Relaxed structures from a DFT study of interstitial W in SiC (F-43m)

They can include metastable forms and reference structures, such as a clean host or a free molecule. Learned potentials proposed many of the starting structures, and made any amorphous part.

A periodic cell (C36Si36W, charge +3, net moment 1 μB), relaxed in DD-RSH-CAM with forces of up to 0.26 eV/Å left:
73
Lattice="0 -4.3567 8.7134 8.7134 0 4.3567 -4.3567 8.7134 0" pbc="T T T"
Si -0.026 0.071 0.04
C 1.108 1.107 1.107
C -1.074 3.261 1.103
Si 2.193 0.056 2.225
Si 0.009 2.179 2.197
Si -2.137 4.326 2.219
Si 2.153 4.32 2.165
Si 0.103 6.558 2.284
C 1.117 -1.065 3.265
C -1.087 1.096 3.273
C 3.28 1.127 3.299
C 1.087 3.273 3.279
C 3.237 5.447 3.255
C -1.068 5.461 3.277
C 1.144 7.668 3.316
Si 0.026 0.025 4.337
Si -2.171 2.201 4.338
Si 4.364 0.028 4.38
Si 2.158 2.176 4.367
Si 6.545 2.187 4.379
Si 0.013 4.369 4.364
Si -2.162 6.56 4.355
Si 2.189 6.574 4.394
Si 4.279 4.221 4.456
C 3.274 -1.073 5.446
C -1.1 3.273 5.435
C -3.263 5.461 5.424
C 1.094 5.464 5.442
C 1.08 1.095 5.454
C 5.45 1.112 5.458
C 3.217 3.239 5.51
C 5.485 5.449 5.489
C 3.292 7.644 5.455
Si 0.033 -2.185 6.538
Si 4.363 -2.157 6.527
Si 2.176 0.003 6.528
Si 6.54 0.019 6.541
Si -0.003 2.208 6.503
Si -2.136 4.42 6.493
Si 2.157 4.396 6.544
Si 4.362 2.167 6.563
Si 4.369 6.586 6.555
C 1.101 -1.089 7.623
C 5.45 -1.074 7.612
C -1.048 1.085 7.646
C 3.25 1.094 7.628
C 1.034 3.305 7.589
C 5.44 3.276 7.632
C -3.267 3.442 7.618
C -1.077 5.47 7.626
C 3.275 5.478 7.594
Si 2.083 2.199 8.617
Si 2.183 -2.177 8.713
Si 6.538 -2.167 8.682
Si 0.034 -0.043 8.737
Si 4.327 -0.037 8.68
Si 0.03 4.423 8.712
Si 4.364 4.41 8.67
Si -1.73 2.052 9.152
C 7.684 -1.119 9.749
C 3.129 3.387 9.664
C 5.454 -3.209 9.803
C 3.26 -1.087 9.802
C 1.092 1.105 9.807
C 5.419 1.084 9.77
C -0.94 3.386 9.944
Si 3.919 2.051 10.458
Si 6.623 -0.142 10.806
Si 4.341 -2.16 10.888
Si 2.152 4.422 10.901
C 7.622 -3.235 11.974
C 5.449 -1.062 11.991
W 5.454 1.527 11.985

A periodic cell (C36Si36W, charge +2, net moment 2 μB), relaxed in DD-RSH-CAM with forces of up to 0.14 eV/Å left:
73
Lattice="0 -4.3567 8.7134 8.7134 0 4.3567 -4.3567 8.7134 0" pbc="T T T"
C 1.107 1.097 1.084
C -1.083 3.24 1.108
Si 2.188 0.008 2.172
Si 0.015 2.168 2.182
Si -2.162 4.317 2.216
Si 2.163 4.321 2.182
Si 0.058 6.53 2.218
C 1.095 -1.069 3.234
C -1.072 1.067 3.247
C 3.274 1.081 3.258
C 1.091 3.243 3.269
C -1.076 5.441 3.271
C 3.215 5.416 3.291
C 1.115 7.634 3.288
Si 0.009 -0.007 4.341
Si 2.204 2.171 4.34
Si 0.047 4.37 4.334
Si -2.166 6.584 4.306
Si 4.363 0.005 4.355
Si 8.612 0.119 4.408
Si 6.512 2.186 4.378
Si 4.364 4.36 4.356
Si 2.176 6.547 4.373
C 3.281 -1.092 5.432
C 1.123 1.058 5.415
C -1.047 3.282 5.409
C 3.271 3.265 5.434
C 1.098 5.444 5.447
C -3.3 5.538 5.366
C 3.278 7.624 5.443
C 5.442 1.086 5.454
C 5.441 5.382 5.514
Si -2.116 4.673 6.42
Si -0.01 -2.155 6.533
Si 4.391 -2.154 6.516
Si 2.196 -0.028 6.53
Si 6.53 -0.006 6.528
Si 0.166 2.149 6.53
Si 4.342 2.169 6.523
Si 2.199 4.363 6.518
Si 4.366 6.543 6.536
W -2.34 2.322 6.77
C -3.465 3.544 7.546
C 1.119 -1.123 7.622
C 5.46 -1.089 7.612
C -0.955 0.95 7.643
C 3.261 1.08 7.617
C 1.104 3.278 7.61
C 5.423 3.256 7.63
C 3.271 5.448 7.604
C -1.044 5.5 7.632
Si 6.525 2.153 8.582
Si 2.195 -2.175 8.722
Si 6.532 -2.195 8.689
Si 4.332 -0.045 8.679
Si 2.149 2.163 8.682
Si 0.005 4.35 8.7
Si 4.345 4.368 8.698
Si 0.061 -0.072 8.752
Si -1.938 1.947 9.024
C 3.179 3.307 9.742
C 5.433 -3.259 9.783
C 3.263 -1.095 9.809
C 7.632 -1.106 9.765
C 5.42 1.017 9.757
C 1.111 1.074 9.813
C -1.015 3.277 9.865
Si 4.047 2.089 10.755
Si 4.343 -2.194 10.882
Si 6.538 -0.174 10.897
Si 2.142 4.389 10.889
C 7.576 -3.214 11.966
C 5.418 -1.114 11.997

A periodic cell (C36Si36W, charge +1, net moment 1 μB), relaxed in DD-RSH-CAM with forces of up to 0.23 eV/Å left:
73
Lattice="0 -4.3567 8.7134 8.7134 0 4.3567 -4.3567 8.7134 0" pbc="T T T"
Si -0.072 0.148 0.091
C 1.108 1.137 1.129
C -1.084 3.247 1.105
Si 2.187 0.021 2.186
Si 0.01 2.186 2.201
Si -2.164 4.32 2.212
Si 2.15 4.308 2.179
Si 0.055 6.53 2.216
C 1.094 -1.07 3.238
C -1.073 1.069 3.247
C 3.277 1.087 3.268
C 1.082 3.248 3.28
C -1.076 5.442 3.268
C 3.202 5.387 3.28
C 1.118 7.63 3.286
Si 0.005 -0.005 4.343
Si 2.195 2.174 4.349
Si 0.03 4.361 4.343
Si 4.365 4.36 4.349
Si -2.166 6.578 4.307
Si 4.367 0.005 4.355
Si 6.518 2.181 4.374
Si 2.189 6.541 4.359
C 3.281 -1.091 5.425
C 1.107 1.064 5.418
C -1.05 3.263 5.408
C 3.271 3.266 5.435
C 1.099 5.443 5.436
C -3.279 5.525 5.376
C 3.287 7.626 5.439
C 5.447 1.083 5.453
C 5.442 5.389 5.51
Si -2.092 4.652 6.449
Si 0 -2.166 6.529
Si 4.4 -2.149 6.507
Si 2.183 -0.025 6.518
Si 6.536 -0.007 6.53
Si 0.105 2.162 6.518
Si 4.34 2.166 6.521
Si 2.192 4.36 6.519
Si 4.364 6.539 6.54
W -2.465 2.344 6.781
C 1.111 -1.121 7.619
C 5.465 -1.098 7.599
C -0.976 0.981 7.629
C 3.25 1.072 7.598
C 1.081 3.276 7.601
C 5.424 3.251 7.624
C 3.274 5.44 7.612
C -1.018 5.529 7.63
C -3.265 3.677 7.715
Si 6.521 2.151 8.599
Si 2.194 -2.171 8.724
Si 6.534 -2.194 8.691
Si 0.04 -0.057 8.73
Si 4.331 -0.055 8.658
Si 2.137 2.16 8.666
Si 0.005 4.358 8.7
Si 4.357 4.352 8.711
Si -1.971 1.996 9.003
C 5.429 0.952 9.692
C 3.18 3.283 9.732
C 5.445 -3.265 9.791
C 3.262 -1.102 9.804
C 7.638 -1.112 9.771
C 1.1 1.071 9.804
C -1.02 3.287 9.874
Si 4.044 1.973 10.665
Si 4.347 -2.195 10.881
Si 6.527 -0.158 10.883
Si 2.164 4.369 10.889
C 7.593 -3.229 11.971
C 5.423 -1.121 11.994

A periodic cell (C36Si36W, charge -2), relaxed in DD-RSH-CAM with forces of up to 0.23 eV/Å left:
73
Lattice="0 -4.3567 8.7134 8.7134 0 4.3567 -4.3567 8.7134 0" pbc="T T T"
C 1.076 1.086 1.098
C -1.079 3.245 1.096
Si 2.177 0.005 2.166
Si -0.006 2.167 2.182
Si -2.164 4.348 2.156
Si 0.028 6.531 2.164
C 1.089 -1.084 3.244
C -1.101 1.037 3.207
C 3.276 1.078 3.249
C 1.108 3.248 3.234
C -1.075 5.449 3.239
C 3.259 5.433 3.274
C 1.104 7.623 3.255
Si 4.361 -0.012 4.336
Si 2.179 2.164 4.331
Si 0.097 4.408 4.3
Si 4.364 4.361 4.346
Si -2.17 6.547 4.323
Si -0.017 0.004 4.354
Si 8.679 0.016 4.392
Si 6.532 2.177 4.364
Si 2.197 6.55 4.352
C 3.294 -1.123 5.422
C 1.168 1.005 5.412
C 5.434 1.07 5.43
C 3.245 3.259 5.409
C -3.3 5.522 5.402
C 1.135 5.475 5.431
C -0.641 3.316 5.482
C 5.443 5.428 5.453
C 3.252 7.612 5.451
W -2.062 2.304 6.344
Si -0.016 -2.158 6.537
Si 2.201 -0.061 6.518
Si 6.512 -0.039 6.509
Si 4.314 2.159 6.48
Si 2.198 4.359 6.524
Si 0.019 6.514 6.508
Si 4.356 6.535 6.53
Si 0.283 2.136 6.566
Si -2.311 4.563 6.609
C 5.386 3.277 7.518
C 1.108 -1.126 7.625
C 5.436 -1.124 7.595
C 3.25 1.059 7.594
C 3.285 5.436 7.617
C -1.069 5.476 7.635
C -0.976 1.014 7.722
C 1.188 3.275 7.684
C -3.33 3.305 7.783
Si 6.313 2.016 8.467
Si 2.17 -2.203 8.726
Si 6.532 -2.195 8.688
Si 4.31 -0.07 8.676
Si 0.042 -0.029 8.732
Si 2.216 2.156 8.736
Si 0.015 4.346 8.694
Si 4.388 4.338 8.717
Si -2.153 2.175 8.822
C 5.446 -3.265 9.791
C 3.246 -1.128 9.793
C 7.62 -1.112 9.772
C 5.279 0.923 9.766
C 1.125 1.072 9.821
C -1.054 3.286 9.815
C 3.259 3.289 9.801
Si 4.355 -2.187 10.875
Si 6.533 -0.109 10.877
Si 2.203 -0.022 10.882
Si 4.264 2.179 10.865
Si 2.174 4.373 10.885
C 7.609 -3.254 11.981
C 5.43 -1.111 11.993

A periodic cell (C36Si36W, charge +6), relaxed in DD-RSH-CAM:
73
Lattice="0 -4.3567 8.7134 8.7134 0 4.3567 -4.3567 8.7134 0" pbc="T T T"
C 1.104 1.079 1.067
C -1.107 3.255 1.075
Si 0.015 2.171 2.143
Si 2.168 0.021 2.202
Si -2.173 4.35 2.167
Si 2.148 4.329 2.164
Si 0.024 6.534 2.202
C 1.083 -1.089 3.248
C -1.06 1.043 3.205
C 3.262 1.077 3.261
C 1.075 3.244 3.259
C -1.105 5.438 3.256
C 3.208 5.404 3.297
C 1.09 7.62 3.27
Si 0.01 -0.022 4.333
Si 4.35 -0.009 4.347
Si 2.207 2.176 4.318
Si 0.063 4.417 4.279
Si -2.171 6.567 4.321
Si 8.637 0.058 4.415
Si 6.521 2.135 4.377
Si 4.336 4.334 4.359
Si 2.142 6.54 4.372
C 3.273 -1.105 5.431
C 1.135 1.047 5.398
C 5.435 1.066 5.443
C -1.079 3.278 5.41
C 3.252 3.259 5.427
C -3.296 5.481 5.394
C 3.269 7.599 5.435
C 1.078 5.429 5.457
C 5.404 5.416 5.475
Si -0.007 -2.188 6.536
Si 4.375 -2.159 6.511
Si 2.206 -0.037 6.517
Si 6.515 -0.033 6.497
W -2.186 2.162 6.523
Si 0.313 2.175 6.51
Si 4.325 2.156 6.484
Si 2.208 4.369 6.514
Si -2.174 4.664 6.516
Si 4.331 6.539 6.561
C 1.085 -1.095 7.6
C 5.458 -1.098 7.615
C -1.077 1.059 7.635
C 3.261 1.088 7.612
C -3.29 3.287 7.628
C 1.124 3.296 7.637
C 5.4 3.279 7.567
C 3.264 5.434 7.614
C -1.061 5.491 7.645
Si 6.527 2.161 8.383
Si 4.28 -0.082 8.63
Si 2.169 -2.162 8.723
Si 6.517 -2.224 8.679
Si 2.173 2.158 8.702
Si 0.005 4.363 8.717
Si 4.339 4.359 8.69
Si 0.059 -0.075 8.768
Si -2.186 2.185 9.021
C 5.429 -3.268 9.79
C 3.257 -1.09 9.808
C 7.64 -1.141 9.756
C 1.079 1.091 9.793
C 5.416 1.052 9.777
C -1.062 3.297 9.845
C 3.215 3.299 9.77
Si 4.318 -2.222 10.875
Si 6.512 -0.333 10.878
Si 4.029 2.181 10.898
Si 2.13 4.376 10.894
C 7.616 -3.276 11.962
C 5.401 -1.153 12.006

A periodic cell (C36Si36W, charge +5, net moment 1 μB), relaxed in DD-RSH-CAM with forces of up to 0.21 eV/Å left:
73
Lattice="0 -4.3567 8.7134 8.7134 0 4.3567 -4.3567 8.7134 0" pbc="T T T"
C 1.103 1.079 1.067
C -1.101 3.252 1.079
Si 0.013 2.168 2.147
Si 2.168 0.018 2.196
Si -2.17 4.343 2.174
Si 2.146 4.324 2.165
Si 0.023 6.53 2.203
C 1.082 -1.087 3.247
C -1.062 1.039 3.204
C 1.08 3.239 3.249
C 3.263 1.078 3.26
C -1.098 5.433 3.26
C 3.203 5.399 3.295
C 1.089 7.621 3.271
Si 0.003 -0.019 4.337
Si 4.348 -0.008 4.347
Si 2.198 2.174 4.32
Si 0.062 4.393 4.292
Si -2.174 6.563 4.317
Si 8.644 0.051 4.409
Si 6.524 2.14 4.376
Si 4.339 4.338 4.358
Si 2.143 6.538 4.37
C 3.271 -1.107 5.431
C 1.129 1.047 5.398
C 5.434 1.068 5.443
C -1.065 3.309 5.408
C 3.249 3.26 5.424
C -3.304 5.491 5.389
C 3.268 7.597 5.433
C 1.08 5.433 5.454
C 5.408 5.408 5.479
Si -0.011 -2.188 6.536
Si 4.377 -2.161 6.513
Si 2.199 -0.038 6.516
Si 6.518 -0.033 6.497
W -2.204 2.187 6.525
Si 4.322 2.16 6.486
Si 2.201 4.367 6.514
Si -2.153 4.667 6.487
Si 0.287 2.127 6.558
Si 4.335 6.537 6.557
C 1.085 -1.1 7.603
C 5.456 -1.094 7.614
C -1.017 1.078 7.642
C 3.253 1.087 7.608
C -3.301 3.307 7.631
C 1.122 3.299 7.634
C 5.398 3.28 7.566
C 3.261 5.436 7.612
C -1.06 5.497 7.648
Si 6.498 2.134 8.394
Si 4.285 -0.07 8.634
Si 2.17 -2.166 8.722
Si 6.515 -2.219 8.684
Si 2.168 2.162 8.702
Si 0.003 4.363 8.713
Si 4.339 4.363 8.689
Si 0.057 -0.065 8.762
Si -2.157 2.14 9.004
C 5.406 1.071 9.741
C 5.428 -3.268 9.793
C 3.258 -1.09 9.806
C 7.629 -1.135 9.765
C 1.083 1.09 9.799
C -1.065 3.29 9.842
C 3.215 3.297 9.773
Si 4.323 -2.216 10.876
Si 6.524 -0.288 10.898
Si 4.036 2.159 10.888
Si 2.132 4.375 10.895
C 7.614 -3.276 11.964
C 5.407 -1.144 12.004

A periodic cell (C36Si36W, charge +2), relaxed in DD-RSH-CAM with forces of up to 0.24 eV/Å left:
73
Lattice="0 -4.3567 8.7134 8.7134 0 4.3567 -4.3567 8.7134 0" pbc="T T T"
C 1.089 1.098 1.108
C -1.105 3.268 1.103
Si 2.167 0.015 2.201
Si 0.007 2.185 2.17
Si -2.183 4.355 2.188
Si 0.014 6.542 2.201
C -1.074 1.042 3.194
C 1.133 3.258 3.219
C 1.083 -1.085 3.267
C 3.272 1.081 3.265
C -1.098 5.442 3.272
C 3.231 5.44 3.305
C 1.089 7.626 3.282
Si 2.201 2.177 4.329
Si 0.112 4.405 4.255
Si -0.007 0.002 4.354
Si 4.35 -0.005 4.36
Si 8.637 0.061 4.426
Si 6.505 2.18 4.382
Si 4.341 4.356 4.367
Si 2.165 6.55 4.381
Si -2.182 6.55 4.353
C -0.817 3.172 5.221
C 3.28 -1.114 5.446
C 1.168 1.032 5.417
C 3.244 3.271 5.436
C -3.35 5.536 5.425
C 5.423 1.082 5.456
C 1.086 5.441 5.464
C 5.418 5.438 5.475
C 3.239 7.614 5.465
W -2.046 2.513 6.396
Si 4.366 -2.171 6.538
Si -0.06 -2.128 6.549
Si 2.215 -0.041 6.538
Si 6.51 -0.031 6.513
Si 4.31 2.171 6.507
Si 2.191 4.367 6.539
Si 0.279 2.066 6.617
Si 4.335 6.547 6.56
Si -2.423 4.769 6.792
C 1.081 -1.084 7.63
C 5.444 -1.087 7.624
C -1.102 1.022 7.643
C 3.259 1.083 7.631
C 5.385 3.279 7.58
C 3.259 5.446 7.634
C 1.134 3.284 7.665
C -3.38 3.356 7.72
C -1.064 5.544 7.712
Si 6.419 2.05 8.445
Si 6.518 -2.182 8.71
Si 0.007 -0.022 8.743
Si 4.332 -0.027 8.701
Si 2.186 2.172 8.735
Si -0.003 4.365 8.725
Si 4.341 4.365 8.723
Si 2.169 -2.129 8.772
Si -2.157 2.158 8.887
C 5.436 -3.26 9.809
C 3.272 -1.064 9.824
C 7.594 -1.067 9.789
C 5.396 1.024 9.82
C 1.084 1.093 9.811
C -1.075 3.283 9.84
C 3.235 3.291 9.809
Si 4.342 -2.185 10.895
Si 6.496 -0.113 10.907
Si 2.187 0.003 10.881
Si 4.178 2.167 10.895
Si 2.149 4.379 10.909
C 7.586 -3.243 11.994
C 5.409 -1.105 12.009

A periodic cell (C36Si36W, net moment 2 μB), relaxed in DD-RSH-CAM with forces of up to 0.18 eV/Å left:
73
Lattice="0 -4.3567 8.7134 8.7134 0 4.3567 -4.3567 8.7134 0" pbc="T T T"
Si -0.037 0.109 0.083
C 1.105 1.135 1.135
C -1.085 3.248 1.104
Si 2.183 0.023 2.19
Si 0.007 2.186 2.203
Si -2.165 4.333 2.201
Si 2.149 4.312 2.177
Si 0.045 6.534 2.202
C 1.091 -1.071 3.245
C -1.078 1.067 3.248
C 3.276 1.089 3.273
C 1.08 3.254 3.278
C 3.192 5.388 3.286
C -1.076 5.453 3.253
C 1.114 7.629 3.281
Si -0.001 -0.005 4.349
Si 2.189 2.179 4.348
Si 0.028 4.381 4.344
Si 4.364 4.367 4.348
Si -2.168 6.568 4.311
Si 4.366 0.003 4.355
Si 6.526 2.17 4.375
Si 2.188 6.546 4.364
C 3.28 -1.095 5.425
C 1.107 1.063 5.417
C -1.018 3.301 5.388
C 3.269 3.267 5.435
C -3.278 5.515 5.376
C 1.108 5.455 5.437
C 3.277 7.626 5.447
C 5.446 1.08 5.454
C 5.428 5.405 5.511
Si 0.004 -2.182 6.532
Si 2.178 -0.027 6.515
Si 6.534 -0.009 6.533
Si 0.103 2.177 6.503
Si 4.34 2.167 6.519
Si 2.19 4.364 6.52
Si -2.128 4.635 6.498
Si 4.353 6.541 6.548
Si 0.043 6.558 6.506
W -2.418 2.294 6.711
C 1.108 -1.124 7.619
C 5.461 -1.102 7.6
C -0.972 0.995 7.642
C 3.247 1.07 7.592
C 1.085 3.277 7.604
C 5.425 3.255 7.612
C 3.27 5.436 7.619
C -1.007 5.53 7.634
C -3.197 3.685 7.73
Si 6.538 2.175 8.601
Si 2.192 -2.183 8.723
Si 6.531 -2.196 8.695
Si 4.324 -0.059 8.656
Si 0.034 -0.048 8.727
Si 2.142 2.159 8.67
Si 4.363 4.347 8.716
Si 0.004 4.361 8.7
Si -2.035 2.047 8.979
C 5.407 0.938 9.685
C 3.19 3.276 9.739
C 5.447 -3.269 9.797
C 3.258 -1.106 9.805
C 7.637 -1.119 9.778
C 1.099 1.072 9.802
C -1.031 3.294 9.869
Si 4.06 1.967 10.684
Si 4.346 -2.196 10.883
Si 6.523 -0.159 10.883
Si 2.17 4.364 10.891
C 7.604 -3.249 11.978
C 5.425 -1.127 12

A periodic cell (C36Si36W), relaxed in DD-RSH-CAM with forces of up to 0.21 eV/Å left:
73
Lattice="0 -4.3567 8.7134 8.7134 0 4.3567 -4.3567 8.7134 0" pbc="T T T"
Si -0.083 0.143 0.085
C 1.104 1.126 1.12
C -1.084 3.243 1.112
Si 2.186 0.015 2.183
Si 0.01 2.178 2.201
Si -2.164 4.322 2.218
Si 2.156 4.31 2.176
Si 0.05 6.528 2.21
C 1.092 -1.068 3.243
C -1.073 1.067 3.248
C 3.275 1.086 3.266
C 1.096 3.242 3.263
C -1.071 5.446 3.266
C 3.194 5.388 3.279
C 1.115 7.631 3.283
Si 2.194 2.177 4.349
Si 0.038 4.353 4.331
Si 4.372 4.376 4.345
Si -2.166 6.575 4.31
Si -0.003 -0.002 4.351
Si 4.367 0.008 4.353
Si 6.514 2.19 4.373
Si 2.185 6.537 4.356
C 3.281 -1.088 5.425
C 1.106 1.068 5.419
C -1.019 3.283 5.378
C 3.272 3.271 5.436
C 1.103 5.44 5.431
C -3.282 5.531 5.382
C 3.281 7.622 5.441
C 5.445 1.086 5.454
C 5.445 5.39 5.522
Si -2.075 4.64 6.426
Si -0.008 -2.157 6.53
Si 2.177 -0.022 6.521
Si 6.533 -0.006 6.535
Si 0.108 2.165 6.538
Si 4.339 2.169 6.528
Si 2.194 4.364 6.524
Si 4.364 6.536 6.547
Si 0.039 6.555 6.502
W -2.421 2.366 6.766
C 1.114 -1.126 7.621
C 5.461 -1.107 7.591
C -0.953 0.962 7.636
C 3.244 1.071 7.6
C 1.093 3.282 7.614
C 5.421 3.257 7.624
C 3.274 5.442 7.622
C -1.024 5.524 7.627
C -3.314 3.645 7.7
Si 6.503 2.142 8.602
Si 2.195 -2.177 8.721
Si 6.531 -2.188 8.698
Si 0.041 -0.06 8.73
Si 4.337 -0.054 8.653
Si 2.144 2.159 8.679
Si 4.36 4.349 8.721
Si -0.001 4.356 8.699
Si -1.986 1.987 8.976
C 5.43 0.945 9.657
C 5.441 -3.266 9.792
C 3.262 -1.104 9.799
C 7.622 -1.099 9.783
C 1.101 1.067 9.808
C 3.196 3.27 9.754
C -1.029 3.278 9.867
Si 4.096 1.972 10.703
Si 4.347 -2.19 10.881
Si 6.504 -0.11 10.898
Si 2.164 4.368 10.887
C 7.586 -3.223 11.972
C 5.415 -1.116 11.996

A periodic cell (C36Si36W, charge -1, net moment 3 μB), relaxed in DD-RSH-CAM with forces of up to 0.18 eV/Å left:
73
Lattice="0 -4.3567 8.7134 8.7134 0 4.3567 -4.3567 8.7134 0" pbc="T T T"
C 1.1 1.092 1.101
C -1.078 3.246 1.101
Si 2.186 0.004 2.178
Si 0.022 2.168 2.177
Si -2.159 4.348 2.173
Si 0.033 6.527 2.179
C 1.103 -1.098 3.246
C -1.062 1.014 3.188
C 1.14 3.251 3.22
C -1.071 5.441 3.246
C 3.288 1.074 3.252
C 3.243 5.421 3.284
C 1.111 7.618 3.264
Si 0.004 -0.017 4.34
Si 4.368 -0.013 4.344
Si 2.206 2.167 4.323
Si 0.075 4.364 4.287
Si 4.366 4.358 4.344
Si -2.163 6.532 4.332
Si 8.656 0.046 4.411
Si 6.527 2.179 4.367
Si 2.187 6.535 4.363
C -0.838 3.127 5.189
C 3.295 -1.123 5.426
C 1.17 1.013 5.399
C 5.442 1.072 5.442
C 3.27 3.258 5.423
C 1.11 5.435 5.435
C -3.311 5.516 5.408
C 5.439 5.422 5.465
C 3.245 7.606 5.458
Si -0.023 -2.157 6.54
Si 2.211 -0.051 6.521
Si 6.519 -0.043 6.516
Si 0.227 2.114 6.525
Si 4.341 2.161 6.509
W -2.123 2.369 6.481
Si 2.206 4.358 6.519
Si 0.02 6.514 6.514
Si 4.355 6.532 6.537
Si -2.366 4.648 6.719
C 1.108 -1.114 7.622
C 5.445 -1.116 7.604
C 3.263 1.066 7.6
C 1.144 3.27 7.624
C 5.426 3.267 7.571
C 3.281 5.431 7.617
C -1.009 0.968 7.665
C -3.423 3.338 7.747
C -1.053 5.506 7.664
Si 6.535 2.118 8.487
Si 2.184 -2.174 8.736
Si 6.533 -2.199 8.691
Si 0.034 -0.034 8.731
Si 4.346 -0.035 8.682
Si 2.192 2.156 8.701
Si 0.002 4.34 8.683
Si 4.376 4.344 8.714
Si -2.13 2.148 8.863
C 5.381 0.987 9.74
C 5.445 -3.277 9.785
C 3.276 -1.096 9.797
C 7.62 -1.103 9.771
C 1.118 1.076 9.806
C -1.048 3.28 9.831
C 3.237 3.284 9.778
Si 4.357 -2.193 10.872
Si 6.53 -0.113 10.884
Si 2.205 -0.017 10.874
Si 4.197 2.165 10.876
Si 2.171 4.372 10.887
C 7.597 -3.246 11.983
C 5.426 -1.114 11.989

A periodic cell (C36Si36W, charge -1, net moment 1 μB), relaxed in DD-RSH-CAM with forces of up to 0.21 eV/Å left:
73
Lattice="0 -4.3567 8.7134 8.7134 0 4.3567 -4.3567 8.7134 0" pbc="T T T"
C 1.078 1.088 1.098
C -1.086 3.246 1.095
Si 2.176 0.003 2.17
Si 0.002 2.171 2.174
Si -2.169 4.343 2.162
Si 0.025 6.529 2.174
C 1.095 -1.09 3.248
C -1.093 1.036 3.197
C 3.283 1.073 3.246
C 1.13 3.247 3.211
C -1.078 5.436 3.253
C 3.258 5.429 3.276
C 1.106 7.618 3.258
Si -0.007 -0.002 4.347
Si 4.364 -0.018 4.337
Si 2.191 2.161 4.32
Si 0.123 4.394 4.274
Si 4.36 4.354 4.348
Si -2.171 6.543 4.335
Si 8.67 0.023 4.397
Si 6.525 2.177 4.364
Si 2.196 6.546 4.356
C 3.299 -1.128 5.426
C 1.186 0.995 5.408
C 5.435 1.068 5.433
C -0.65 3.22 5.361
C 3.247 3.255 5.409
C -3.322 5.533 5.414
C 1.126 5.458 5.437
C 5.446 5.426 5.452
C 3.249 7.61 5.454
W -2.009 2.383 6.338
Si -0.031 -2.141 6.539
Si 2.216 -0.069 6.523
Si 6.512 -0.047 6.507
Si 4.316 2.158 6.481
Si 2.206 4.354 6.524
Si 0.015 6.512 6.514
Si 4.358 6.536 6.531
Si 0.301 2.09 6.583
Si -2.383 4.606 6.682
C 5.387 3.271 7.528
C 1.1 -1.112 7.629
C 5.436 -1.119 7.603
C 3.262 1.061 7.603
C 3.286 5.435 7.616
C -1.019 0.998 7.686
C 1.188 3.267 7.669
C -1.079 5.487 7.654
C -3.386 3.284 7.774
Si 6.353 2.035 8.461
Si 2.17 -2.182 8.737
Si 6.533 -2.195 8.685
Si 4.327 -0.054 8.691
Si 0.024 -0.028 8.734
Si 2.219 2.159 8.736
Si 0.007 4.336 8.687
Si 4.383 4.34 8.719
Si -2.168 2.193 8.822
C 5.445 -3.272 9.784
C 3.263 -1.113 9.793
C 7.612 -1.098 9.767
C 5.32 0.961 9.786
C 1.115 1.075 9.811
C -1.057 3.281 9.819
C 3.261 3.288 9.801
Si 4.358 -2.191 10.871
Si 6.525 -0.109 10.876
Si 2.21 -0.019 10.872
Si 4.259 2.198 10.892
Si 2.173 4.37 10.886
C 7.605 -3.249 11.982
C 5.428 -1.111 11.992

A periodic cell (C36Si36W, charge +1, net moment 3 μB), relaxed in DD-RSH-CAM with forces of up to 0.17 eV/Å left:
73
Lattice="0 -4.3567 8.7134 8.7134 0 4.3567 -4.3567 8.7134 0" pbc="T T T"
Si -0.014 0.083 0.089
C 1.105 1.137 1.134
C -1.094 3.258 1.098
Si 2.188 0.033 2.206
Si 0.009 2.192 2.19
Si 2.15 4.314 2.172
Si -2.171 4.351 2.181
Si 0.049 6.536 2.212
C -1.071 1.061 3.23
C 1.093 -1.08 3.254
C 3.279 1.095 3.28
C 1.08 3.253 3.274
C -1.084 5.449 3.258
C 3.205 5.389 3.272
C 1.118 7.627 3.286
Si 0.003 -0.005 4.345
Si 2.194 2.185 4.345
Si 0.028 4.379 4.329
Si 4.365 4.368 4.344
Si -2.169 6.556 4.328
Si 4.367 0 4.356
Si 6.531 2.163 4.372
Si 2.191 6.54 4.358
C 3.279 -1.1 5.428
C 1.115 1.062 5.412
C -1.029 3.284 5.392
C 3.268 3.275 5.431
C 1.101 5.443 5.432
C -3.284 5.491 5.414
C 3.278 7.619 5.446
C 5.446 1.08 5.45
C 5.429 5.432 5.488
Si -0.002 -2.177 6.54
Si 2.182 -0.027 6.512
Si 6.53 -0.018 6.519
Si 0.14 2.167 6.511
Si 4.334 2.168 6.506
Si 2.194 4.367 6.52
Si -2.145 4.626 6.549
Si 0.039 6.551 6.504
W -2.383 2.271 6.624
Si 4.348 6.54 6.553
C 1.095 -1.102 7.619
C 5.46 -1.109 7.591
C -1.021 1.039 7.648
C 3.243 1.074 7.585
C 1.09 3.286 7.609
C 5.419 3.27 7.586
C 3.273 5.437 7.625
C -1.018 5.53 7.648
C -3.1 3.531 7.899
Si 6.51 2.149 8.531
Si 4.31 -0.069 8.637
Si 2.182 -2.166 8.733
Si 6.532 -2.195 8.694
Si 0.016 -0.033 8.732
Si 2.144 2.16 8.673
Si 4.36 4.344 8.716
Si 0.018 4.372 8.72
Si -2.14 2.214 8.987
C 5.403 0.935 9.648
C 3.193 3.277 9.741
C 5.458 -3.262 9.805
C 3.259 -1.105 9.804
C 7.64 -1.117 9.776
C 1.09 1.077 9.801
C -1.009 3.309 9.892
Si 4.069 1.957 10.659
Si 4.346 -2.196 10.884
Si 6.518 -0.175 10.872
Si 2.175 4.362 10.898
C 7.625 -3.265 11.984
C 5.428 -1.127 11.996
